DFT results

GaAlNP in R3m, Zn substituting for Al, 1 in 7; DFT-PBE; a-axis lattice constant 3.516 Å; length of lattice vector c 17.72 Å; mean dopant–nearest-neighbour distance 2.000 Å; volumetric strain based on volume per atom -0.858 %
SnSi₄C₃Ge₂ in Cm, no. 8, Al_Si (site 4 of 4), 1/12 substitution; DFT-PBEsol; a-axis lattice constant 5.934 Å; unit-cell edge length b 3.426 Å; length of lattice vector c 15.03 Å; mean dopant–nearest-neighbour distance 1.959 Å; volumetric strain based on volume per atom -0.149 %
MoAlB MAB phase; DFT-r2SCAN; a-axis lattice constant 3.206 Å; unit-cell edge length b 13.97 Å; length of lattice vector c 3.099 Å; vs observed: a = 3.199, b = 13.922, c = 3.094 Å (single crystal, 293 K, single-crystal diffraction, on the paper's own axes)
hcp Co, Au_Co, 1/36 substitution; DFT-PBEsol; a-axis lattice constant 2.474 Å; length of lattice vector c 3.993 Å; avg. dopant–NN distance (12 neighbors) 2.528 Å; volumetric strain based on volume per atom 1.958 %